GGA-PBEsol predicts that SnCdN₂ [I-42d] has an atomic volume of 15.4 Å³/atom.

r²SCAN+rVV10 gives BiMnO₃ [Pm-3m] an atomic volume of 11.5 Å³/atom.

r²SCAN predicts that Al₄In₂P₅Sb [P3m1] (biaxial ε∥ = +1.5%, (10-10) plane) has an atomic volume of 24.0 Å³/atom.

PBE0 gives Ga4In3N7 [R3m] an atomic volume of 13.1 Å³/atom.

rVV10 predicts that CO₂ [P4₂/mnm] (at 4 GPa) has an atomic volume of 11.4 Å³/atom. In the lab, CO2 (Pa-3) at ambient pressure shows a volume of 14.82 Å³/atom (150 K, diffraction).

GGA-PBEsol gives Zn₂Co₅Fe [I4/mmm] an atomic volume of 11.1 Å³/atom.

vdW-DF3-opt2 predicts that SO₂ [Fm-3m] has an atomic volume of 9.8 Å³/atom. When SO2 (Aea2) is measured, the volume is 18.45 Å³/atom (143 K, diffraction).

SevenNet-l3i5 (machine-learned potential) gives Ag₂Na₄I₅Cl [C2/m] an atomic volume of 31.9 Å³/atom.